Simulation summary

Al₂CoZr₆ (P6̄2m) by GGA-PBEsol -> density 6.24 g/cm^3, E_hull (compound itself excluded from the hull) 5 meV per atom, electronic density of states at the Fermi level N(E_F) 1.22 per eV per atom [experiment: density 6.08 g/cm³ (β1-K2UF6 type, X-ray density, X-ray powder diffraction)]
AgHgSbSe₂ (P2₁/m) by r²SCAN+rVV10 -> calculated smallest direct gap 0.45 eV
Ca₅La₃Se₈ (R3̄m) by r²SCAN -> rigidity modulus 35 GPa, elastic modulus 88 GPa
iron(II) oxide (C2/c) by r²SCAN+U+rVV10 -> largest atomic magnetic moment 3.39 Bohr magnetons, magnetisation μ_0M 0.00 T, energy by which FM order is favored over the best competing order -51.9 meV per magnetic atom [experiment: FeO (Fm-3m): ordered moment 4.03 μB (for Fe, for the composition Fe₀.₉₉O, at 8 K, by neutron diffraction, on a powder)]
N₃VZr₂ (Immm) by PBEsol+DMFT at 600 K with a fixed double counting -> magnetic-ion contribution to the states at the poorer edge of the DMFT gap (0 if there is no gap or a wide band sets it) 0.00 %
N₃PTi (C2/c) by r²SCAN -> density 4.08 g/cm^3, E_hull (compound itself excluded from the hull) 76 meV per atom, atomisation energy per atom 5.51 eV atom⁻¹
ordered BeTe₀.₅S₀.₅ (I4̄2d) by G0W0 from HSE06 with spin-orbit coupling -> signed inversion gap at the G0W0 level (negative when bands are inverted) 3.59 eV, G0W0 class margin 3.59 eV
H₄MgNa₂ (I4/mmm) by r²SCAN+rVV10 (remark: the crystal is unstable) -> H₂ release energy 0.85 eV per molecule
O₄PbZr (I4₁/a) by AFQMC on cohesion (with the RPA's size correction) -> E_coh (AFQMC) 5.805 eV atom⁻¹, correlation fraction of the cohesive energy (E_coh^corr/E_coh) 43 %
dimethyltellurium diiodide (C2/c) by r²SCAN -> density 3.14 g/cm^3, E_hull (compound itself excluded from the hull) 52 meV per atom, atomisation energy per atom 3.25 eV atom⁻¹
GaGeNb (Cmcm), (010) face by r²SCAN -> surface formation energy 1.2 J/m^2
zinc thioaluminate (Fd3̄m) by r²SCAN -> V/N 18 Å^3/atom [experiment: volume 17.88 Å³/atom (diffraction)]
AlK₂NaO₃ (P1̄) by r²SCAN -> ΔE_f -2.2 eV atom⁻¹
CuHf₅Sn₃ (P6₃/mcm) by r²SCAN -> rigidity modulus 70 GPa, elastic modulus 176 GPa
InMoZr₂ (Fm3̄m), double counting: fixed, bands: pbesol, kelvin: 600 by PBEsol+DMFT at 600 K with a fixed double counting, paramagnetic -> E_g (DMFT, paramagnetic) 0.0 eV, DMFT mass enhancement 1/Z 1.02, coefficient of the T-linear electronic heat capacity per formula unit in DMFT 6.1 mJ/(mol K²), long-time local moment from DMFT 0.02 Bohr magnetons, DMFT instantaneous local magnetic moment 1.624 Bohr magnetons
In₅Ni (Pmma), (011) face, spin-restricted by r²SCAN -> surface formation energy 0.5 J/m^2